Computed values

In the lab, BaO (Fm-3m) shows a band gap of 3.9 eV.
Task: estimate the GW (G0W0 from PBEsol) result for rock-salt BaO.
Answer: calculated energy gap 3.22 eV

Task: estimate the PBEsol result for ZrCu$_2$Zn (#225).
Answer: bulk modulus B$_0$ 139 GPa

As measured, ZnS (sphalerite, F-43m) at ambient pressure has a Poisson's ratio of 0.29 (CVD material), a longitudinal speed of sound of 5.38 km/s (isotropic polycrystal average), a transverse speed of sound of 2.56 km/s and a Debye temperature of 352 K (77 K).
Task: estimate the PBEsol result for zinc-blende ZnS (at 10 GPa).
Answer: Poisson's ratio (Voigt–Reuss–Hill average) 0.380, v$_L$ (polycrystal) 5.913 km/s, speed of sound (shear waves, polycrystal) 2.602 km/s and Debye characteristic temperature from elastic data 337.6 K

Task: estimate the PET-OMAD-S (machine-learned potential) result for Al$_3$PAs$_2$ (#119).
Answer: cell volume per atom 22.0 A^3/atom

Experimentally, LaZn (Pm-3m) has a volume of 26.37 Å³/atom (diffraction).
Task: estimate the revTPSS result for LaZn (#221).
Answer: cell volume per atom 24.9 A^3/atom

When Mg (P63/mmc) at ambient pressure is measured, the resistivity is 4.47 μΩ cm (273 K).
Task: estimate the PBEsol result for hcp Mg (P63/mmc) (at 2 GPa).
Answer: electrical resistivity at 300 K 3.4 μΩ-cm

Task: estimate the r2SCAN+rVV10 result for Na$_8$SO$_3$ (#221).
Answer: cell volume per atom 15.8 A^3/atom

Task: estimate the PET-OMAD-S (machine-learned potential) result for hexagonal La$_2$O$_3$ (remark: doubtful: it relaxed to a cell whose proportions differ from the given one's by over 8%).
Answer: lowest zone-center optical phonon frequency (negative if imaginary) 116.2 cm-1

In the lab, PtSb2 (Pa-3) shows a density of 10.91 g/cm³ (geversite, pyrite type) and a = 6.44 Å.
Task: estimate the PBEsol result for pyrite-type PtSb2 (Pa-3).
Answer: calculated density 10.81 g/cm3, mean nearest-neighbour distance 2.676 angstrom, a 6.459 angstrom and average distance from the Pt site to its 6 nearest neighbors 2.676 angstrom

Measurements on RbLuS2 (R-3m) find a band gap of 4.0 eV (doped, band edge in photoluminescence excitation).
Q: What does LDA give for RbLuS$_2$ (#166)?
A: The calculated energy gap is 1.87 eV.

Q: What does PBEsol give for AgCuSn$_2$ (#25) (on the lattice of AgCuAl2)?
A: The D(E) averaged from about 0.2 eV below to about 0.2 eV above E$_F$ is 0.335 states/eV per atom, the unscreened plasma energy averaged over polarisation directions is 9.978 eV and the bulk resistivity × MFP, directional mean is 6.797 10⁻¹⁶ Ω m².

Q: What does PBEsol give for WC-type HfS (#187)?
A: The cell volume per atom is 16.6 A^3/atom.

Task: estimate the PBEsol result for W3Nb2 (R-3m) (remark: without LO-TO splitting).
Answer: highest phonon wavenumber at q = 0 (without LO–TO splitting) 250 cm-1

Experiment gives unstrained Cu2O (cubic, Pn-3m) a density of 6 g/cm³.
Q: What does PBEsol give for cuprite Cu$_2$O (+1% biaxial strain in the (001) plane)?
A: The calculated density is 6.258 g/cm3, the mean nearest-neighbour distance is 1.834 angstrom, the shortest center-to-vertex distance in the O coordination polyhedron is 1.834 angstrom, the d$_{max}$ from O to its first coordination shell is 1.834 angstrom and the strain perpendicular to the (001) plane is -1.792 %.

Task: estimate the PBE+D3(BJ) result for H2CdO2 (P-3m1).
Answer: shear modulus (VRH average) 23.69 GPa, polycrystalline Young's modulus (Hill) 61.21 GPa, C$_{11}$ 110.9 GPa, C$_{12}$ 54.01 GPa and C$_{13}$ 23.78 GPa

Experiment gives Ag (Fm-3m) at ambient pressure a band gap of 0 eV (a metal, no gap).
Task: estimate the AM05 result for Ag (#225) (at 3 GPa).
Answer: calculated energy gap 0.00 eV

Q: What does PBEsol give for Nb$_3$TaN$_4$ (#187)?
A: The cell volume per atom is 10.4 A^3/atom.

Q: What does PBEsol give for SrZn$_5$ (#191) (remark: without LO-TO splitting)?
A: The highest phonon wavenumber at q = 0 (without LO–TO splitting) is 218 cm-1.

Task: estimate the MACE-MPA-0 (machine-learned potential) result for Ag3OI (Pm-3m).
Answer: shear modulus (VRH average) 10.26 GPa, polycrystalline Young's modulus (Hill) 29.30 GPa, C$_{11}$ 83.47 GPa, C$_{12}$ 60.59 GPa, C$_{44}$ 9.54 GPa and Poisson's ratio (Voigt–Reuss–Hill average) 0.428

Task: estimate the PBEsol result for CuAl$_3$ (#65).
Answer: bulk modulus B$_0$ 100 GPa

Task: estimate the PBEsol result for PtCu$_2$ (#139).
Answer: cell volume per atom 12.6 A^3/atom

Task: estimate the r2SCAN result for NbTiMo (#107).
Answer: cell volume per atom 16.7 A^3/atom

Q: What does r2SCAN give for L12 ScPt$_3$ (#221)?
A: The D(E) averaged from about 0.2 eV below to about 0.2 eV above E$_F$ is 0.679 states/eV per atom and the average Fermi velocity is 4.036 10⁵ m/s.

Task: estimate the PBE0@PBE result for ZrPtGe (#216) (+2% biaxial strain in the (111) plane).
Answer: calculated energy gap 1.79 eV